Simulation summary

Crystal	Symmetry	System	Functional	Remark	Computed band gap [eV]	lab value
Hg3AsSe4I	P63mc	at 4.5 GPa	WC	-	1.06	Hg3AsSe4I (P63mc): optical gap = 2.13 eV (taken as an indirect gap, at an unstated temperature, from a Tauc plot of absorption, on a single crystal)
PtMoSe4	P2/m	at 1 GPa	GGA-PBEsol	-	0.00	-
BN	P63/mmc	+2.4% biaxial strain in the (0001) plane	HSE03	-	4.45	unstrained BN (h-BN, P63/mmc): band gap = 5.97 eV (approximate)
β-carborundum	-	-	HSE06@PBE	-	2.26	band gap = 2.39 eV (3C)
Ni2ZnGe	Fm-3m	-	RPBE	-	0.00	-
tetragonal lead(II) titanate	-	-1.5% equibiaxial strain in (001)	r2SCANh	-	2.83	-
ordered Zr0.25Ti0.75O2	C222	-	r2SCANh	-	3.46	-
Al3SbPAs	P3m1	-	GGA-PBE	-	0.58	-
Ni2CuAl3	Pm	-	SCAN	-	0.00	-
CdPb	P-6m2	-	PBE+D3(BJ)+SOC	-	0.00	-
ZrHf3S8	-	sheet, on the lattice of ZrPb3S8	GGA-PBE	-	1.57	-
LaLuGeI2	-	sheet, +1.2% biaxial strain in its plane	GGA-PBE	-	0.38	-
anatase TiO2	I41/amd	+3% biaxial strain in the (001) plane	GW (G0W0@PBEsol)	-	3.37	unstrained TiO2 (anatase, I41/amd): band gap = 3.2 eV (bulk value)
Ba2TiTaO6	P4/mmm	-1% biaxial strain in the (001) plane	GGA-PBE	-	0.00	-
SrCdZnAs2	P3m1	+2% equibiaxial strain in (0001)	HSE	-	0.68	-
ZnPtF6	R-3	-1% uniaxial strain along [11-20]	HSE06@PBE	-	4.34	-
W2Mo2S3Se5	P3m1	+1.5% biaxial strain in the (0001) plane	HSE06@PBE	-	1.06	-
In3Cu5O4	C2/m	at 15 GPa	GGA-PBE	-	0.00	-
hexagonal-diamond germanium	P63/mmc	-	LAK	doubtful: the gap is so narrow that the bands may be crossed or inverted	0.11	-
half-Heusler HfNiSi	-	+1.5% equibiaxial strain in (001)	GW (G0W0@PBE)	-	1.18	-
SiO2	P6222	-	GGA-PBEsol	-	5.52	SiO2 (α-quartz, P3121): band gap = 8.9 eV
ordered Ga0.5In0.5N	P3m1	-	PBE0	-	2.15	Ga0.5In0.5N (alloy, wurtzite, P63mc): band gap = 1.75 eV (film, 295 K, optical absorption)
Ga3AlN3Sb	P3m1	-	HSE	-	0.00	-
normal spinel magnesium aluminium oxide	-	-	B3LYP	-	7.60	-